cubic CdO$_6$Ra$_2$W (Fm-3m, #225) by HSE06 → calculated smallest direct band-gap energy E$_g$,dir 4.78 eV, theoretical density 9.31 g/cm^3, formation energy ΔE$_{cp}$ relative to the most competing phases -39 meV per atom
tetragonal BiIn (P4/nmm, #129) by r2SCAN+rVV10 → theoretical density 9.29 g/cm^3, formation energy ΔE$_{cp}$ relative to the most competing phases 135 meV per atom, E$_{coh}$ 2.50 eV per atom, DOS(E$_F$) 0.42 per eV per atom
CaAu2Ge2 (I4/mmm), compare: mixture by LDA → volume V calculated within the local density approximation (LDA) 19.48 Å3/atom, formation energy in the local density approximation -0.499 eV per atom; vs measured: volume 20.08 Å³/atom (diffraction)
TiBF (Cmcm) by r2SCAN+rVV10 → net magnetization 0.00 μB per atom
vacancy-ordered double perovskite Br$_6$Rb$_2$Sn (Fm-3m, #225) by r²SCAN → calculated energy band gap 1.69 eV
trigonal AsCdHSr (P3m1, #156) by HSE06 → formation enthalpy -0.67 eV per atom
cubic CdRbSb (P2$_1$3, #198) by HSE06 → calculated energy band gap 1.14 eV
cubic Tc$_2$Zr (Fd-3m, #227) by anisotropic Eliashberg theory in PBEsol → anisotropic Eliashberg T$_c$ 19.6 K; vs measured: Tc2Zr (C14, P63/mmc): superconducting temperature 7.6 K
AlB2-type B$_2$Hf (P6/mmm, #191) by r²SCAN → theoretical density 11.21 g/cm^3, E$_{coh}$ 7.32 eV per atom, DOS(E$_F$) 0.09 per eV per atom; vs measured: density 11.21 g/cm³, cohesive energy 494 kcal/mol (derived from the formation enthalpy)
1T-S$_2$Ti (P-3m1, #164) by vdW-DF3-opt2 → net magnetization 0.00 μB per atom
B1 SrTe by r2SCAN+rVV10 → hole effective mass in the heaviest direction 0.65 mₑ, vertical energy spacing from the valence band edge to the next band below 0.00 eV, minimum energy separation to the next conduction band for states near the CBM 2.44 eV, minimum energy spacing between the highest and second-highest valence bands near the band edge 0.00 eV
LaNiNH (P42/mmc) by r²SCAN → theoretical density 7.00 g/cm^3, E$_{coh}$ 4.71 eV per atom, DOS(E$_F$) 0.261 per eV per atom